First-principles data

formula  space group  case  functional  remark  result  experiment
ordered CsSr0.5Ca0.5Cl3  Fm-3m  -  HSE06 hybrid DFT  without LO-TO splitting  top zone-centre optical mode 262 cm-1  -
Ba2BiTaO6  C2/m  -1% uniaxial strain along [001]  r2SCAN meta-GGA  -  strain-induced change in total energy 0.835 meV/atom; uniaxial stress (tension positive) -1.690 GPa  -
wurtzite Si0.5Ge0.5  P6_3mc  at 2 GPa  HSE06 hybrid DFT  -  unit-cell parameter a 3.881 angstrom; unit cell dimension c 6.408 angstrom; calculated density 4.002 g cm⁻³; mean nearest-neighbour distance 2.381 angstrom; smallest first-neighbour distance of germanium 2.381 angstrom; longest Ge–neighbour distance in the first coordination sphere 2.397 angstrom  -
NbP  R3m  -  r2SCAN meta-GGA  -  calculated density 6.361 g cm⁻³; mean nearest-neighbour distance 2.527 angstrom; unit-cell parameter a 3.426 angstrom; unit cell dimension c 19.09 angstrom; average distance from the Nb site to its 6 nearest neighbors 2.538 angstrom  NbP (tetragonal, I41md): density = 6.5 g/cm³ (298 K)
SrAg5  P6/mmm  -1.5% biaxial strain in the (11-20) plane  HSE06 hybrid DFT  -  lowest q = 0 optical phonon frequency ν_opt (minus sign if imaginary) 51.31 cm-1  -
Ca2SnO4  Pbam  +3% biaxial strain in the (001) plane, other dimensions held  HISS  -  calculated band gap 5.3 eV  unstrained Ca2SnO4 (Pbam): band gap = 5.05 eV
TaZnAl2  I4/mmm  -  DFT (PBEsol)  -  lowest q = 0 optical phonon frequency ν_opt (minus sign if imaginary) 92.97 cm-1; phonon-limited in-plane resistivity ρab at room temperature 16.91 uOhm cm; c-axis electron-phonon resistivity at room temperature 17.51 uOhm cm; electron-phonon coupling constant λ 0.244; electron mean free path at room temperature 9.773 nm  -
NbVW2  P4/mmm  -  r2SCAN meta-GGA  -  calculated band gap 0.0 eV  -
CaAgCuSi2  I-4m2  at 4.5 GPa  r²SCAN+SOC  -  V/N 17 Å3/atom  -
TiPdIn  P6_3/mmc  -  DFT (PBEsol)  -  ΔHf -0.5 eV per atom  -
FeF4  Cmmm  -  DFT-LDA  not the ground state  maximum local spin moment 3.088 μB  -
Mn4Pd4BiSb3  P-43m  -  r2SCAN meta-GGA  doubtful  D(E) averaged from about 0.4 eV below to about 0.4 eV above EF 0.308 states/eV per atom  -
ordered In0.2Ga0.6Al0.2As  R3m  -  r2SCAN meta-GGA  -  electron effective mass 0.05 mₑ  -
ordered Hf0.5Zr1.5Pd  P4mm  -  PET-OMat-S (machine-learned potential)  -  G_VRH 40.88 GPa; Young's modulus (Voigt–Reuss–Hill average) 110.1 GPa; C11 182.8 GPa; C12 92.22 GPa; C13 103.7 GPa; C33 126.6 GPa  -
wurtzite MgTe  -  -1% uniaxial strain along [11-20]  DFT (PBEsol)  -  εs 8  unstrained MgTe (β, wurtzite, P63mc): static permittivity = 6.1
Fe2PtPd  P4/mmm  +2.4% biaxial strain in the (001) plane  HISS  doubtful: it relaxed to a cell whose proportions differ from the given one's by over 8%  lowest q = 0 optical phonon frequency ν_opt (minus sign if imaginary) 120.8 cm-1  -
VCoSi  F-43m  -  PET-OMat-S (machine-learned potential)  -  ΔHf -0.5 eV per atom  -
BaLi4As2  R-3m  -  r²SCAN+rVV10  -  calculated band gap 1.0 eV  -
Ba3Sb2  P-3m1  -  DFT-LDA  -  ΔHf -1.0 eV per atom  Ba3Sb2 (phase not stated): formation enthalpy = -733 kJ/mol
YMn2Si2  I4/mmm  -  DFT (PBEsol)  without LO-TO splitting  top zone-centre optical mode 403 cm-1  -
Cu2Sb  P63/mmc  -  r2SCAN meta-GGA  -  ΔHf 0.2 eV per atom  Cu2Sb (P4/nmm): formation enthalpy = -12 kJ/mol (thermochemical compilation)
BaMnP  P4/nmm  -  r2SCAN meta-GGA  doubtful  ΔHf -0.8 eV per atom  -
NbS2  R-3m  -  optB88-vdW  -  lowest q = 0 optical phonon frequency ν_opt (minus sign if imaginary) 201.0 cm-1  -
RhCu2Ga  P4/mmm  +2% uniaxial strain along [110]  r²SCAN+SOC  -  V/N 13 Å3/atom  -
SrCaRuH6  F-43m  -  r2SCAN meta-GGA  -  calculated band gap 2.7 eV  -
ordered Cd0.75Hg0.25S0.25Te0.75  P3m1  -  PET-MAD-S 1.6 (machine-learned potential)  -  bulk modulus 41 GPa  -
ordered Cs0.4Rb0.6H  C2/m  -  mTASK  -  calculated band gap 6.9 eV  -
YCuOS  R-3m  -  HSE06 hybrid DFT  -  calculated minimum direct energy gap 2.927 eV; hole conductivity effective mass (directional harmonic mean) 0.745 mₑ  -
Co2PtNi  I4/mmm  -1% biaxial strain in the (100) plane  PBEsol+DMFT  -  maximum long-time d-shell magnetic moment in the paramagnetic phase 1.212 μB; largest instantaneous d-electron local moment 1.766 μB; mass enhancement factor 2.783  -
AuBiOTe  Cmme  at 3 GPa  HSE06 hybrid DFT  -  unit-cell parameter a 5.683 angstrom; b 5.734 angstrom; unit cell dimension c 10.27 angstrom; calculated density 10.91 g cm⁻³; mean nearest-neighbour distance 2.500 angstrom; smallest first-neighbour distance of oxygen 2.349 angstrom  -
RbKNaRhH6  P3m1  -  DFT (PBEsol)  -  direction-averaged optical dielectric constant 2.908; static refractive index n(0) averaged over directions 1.705; linear birefringence (e-ray index minus o-ray index) -0.038  -
ordered BaTi0.5Zr0.5O3  Amm2  -  DFT (PBEsol)  without LO-TO splitting  top zone-centre optical mode 711 cm-1  -